DFT results

Zn3SSeTe (P3m1), neutral Te interstitial, 36-atom cell, from the pure elements | DFT (LDA) (remark: doubtful: it includes the strain energy of another functional's geometry) | formation energy: 1.3 eV
PbPTe3, Se_P defect in a sheet, 1 of 6 replaced | DFT (LDA) | work function φ: 4.9 eV
Ti-Re compound TiRe (Cmmm, no. 65), (010) surface plane, 4.6-Å-thick slab | DFT-PBE | D(E) averaged from about 0.2 eV below to about 0.2 eV above EF: 1.727 states/eV per atom
EuZn2P2 (europium zinc phosphide) (P-3m1, no. 164) | DFT-r2SCAN | highest spin moment of any atom: 6.750 μB
IrPtSi2 (iridium platinum silicide) (P2_1/m, no. 11), (010) surface plane, 3.6-Å-thick slab | DFT-r2SCAN | work function φ: 4.8 eV
CdHgSe2 (cadmium mercury selenide) (P3m1, no. 156), (11-20) surface plane, 6.6-Å-thick slab | DFT-HSE06 | theoretical bandgap: 2.1 eV
Cs4ZnCl6 (Im-3m), Br substituting for Cl, 1 in 18 | DFT-HSE06 | theoretical largest energy gap near the Fermi level: 4.627 eV | theoretical occupied-unoccupied gap: 4.627 eV
Ca3TiCBi2 (P-6m2, no. 187), Ge_Bi defect, 1 of 8 replaced | DFT-r2SCAN | substitution energy: 0.5 eV
zinc-blende AlP (F-43m), (110) surface, 7.7 Å film | DFT-PBEsol | E_vac − E_VBM: 5.8 eV
InAlPAs (R3m, no. 160), (11-20) surface plane, 4.1-Å-thick slab | HSE06@PBE | theoretical minimum direct band gap: 2.692 eV
tetragonal SiS2 | DFT-PBE | average volume per atom: 23 Å^3/atom [experimental value: volume = 21.34 Å³/atom (diffraction)]
Ga2Al2GeO8 (C2/m, no. 12), V_O^{×} defect (next to 2 Al and 1 Ge), relative to the pure elements, supercell of 26 atoms | DFT-PBEsol | formation energy: 5.4 eV
Ta3WO8 (tantalum tungsten oxide) (C2/m, no. 12) | DFT-PBEsol | D(E) averaged from about 0.4 eV below to about 0.4 eV above EF: 0.413 states/eV per atom
Rh, (111) surface plane, 4.4-Å-thick slab | PW91 | surface energy γ: 2.0 J m-2
Hf2ZrCN2 (P3m1, no. 156), Cl_C defect, 1 of 4 replaced | DFT-PBEsol | unit-cell parameter a: 3.255 Å | c: 7.948 Å | mean distance between the dopant and its 6 nearest neighbours: 2.479 Å | volumetric strain based on volume per atom: 2.879 %
SnSi5C6 (P3m1, no. 156), P_C defect (site 6 of 6), 1 of 24 replaced | DFT (LDA) (remark: doubtful) | substitution energy: 1.9 eV